In experiments on PbSe (Fm-3m), the smallest direct gap is 0.29 eV (rocksalt, 300 K, direct). We ran GW (G0W0@PBE) on rock-salt PbSe in Fm-3m (started as rocksalt) and found that its calculated Eg (direct) is 0.668 eV. When HfZrO4 in Pmn21 (at 2 GPa) is calculated with PBE, the calculated Eg (direct) is 3.754 eV. We ran r2SCAN+rVV10 on ScGaS3 in P3m1 (at 1.5 GPa) and found that its calculated Eg (direct) is 1.738 eV. Experimentally, unstrained BaTiO3 (Pm-3m) has a band gap of 3.41 eV (thermal gap from high-temperature equilibrium conductivity (above 600 C), conductivity minimum vs PO2). When cubic BaTiO3 in Pm-3m (+3% biaxial strain in the (001) plane) is calculated with HSE03, the calculated Eg (direct) is 2.812 eV. We ran GW (G0W0@PBE) on SnGe3S2Se2 in Pm and found that its calculated Eg (direct) is 1.394 eV. We ran PW91+SOC on 1T-HfS2 (+1.5% shear strain between [1-100] and [0001]) and found that its calculated Eg (direct) is 1.701 eV. When Nb2Cd2O7 in Fd-3m (on the lattice of Cd2Re2O7) is calculated with PBEsol, the calculated Eg (direct) is 2.424 eV. We ran PBEsol on Ti2ZrHfO8 in Cm and found that its calculated Eg (direct) is 3.424 eV. We ran GW (G0W0@PBE) on GeSi7 in P-43m and found that its calculated Eg (direct) is 0.904 eV. When InAgSTe in P1 is calculated with HSE06, the calculated Eg (direct) is 0.796 eV. In experiments on unstrained WSe2 (P63/mmc), the smallest direct gap is 1.62 eV (spectroscopic ellipsometry). When WSe2 in P63/mmc (on the lattice of WS2) is calculated with r2SCAN+rVV10, the calculated Eg (direct) is 1.605 eV. We ran PBE0@PBE on BiK2SbO6 in R3 (-1.5% biaxial strain in the (10-10) plane) and found that its calculated Eg (direct) is 3.694 eV. We ran PBE0@PBE on Sr4HfO6 in R-3c and found that its calculated Eg (direct) is 6.119 eV. When MoWTe4 in P-6m2 (at 4.5 GPa) is calculated with GW (G0W0@PBE), the calculated Eg (direct) is 1.171 eV. In the lab, TiO2 (anatase, I41/amd) shows a smallest direct gap of 3.5 eV. We ran HSE03 on TiO2 in I4/m and found that its calculated Eg (direct) is 3.549 eV. We ran LDA on Cs2HF in R-3m and found that its calculated Eg (direct) is 3.177 eV.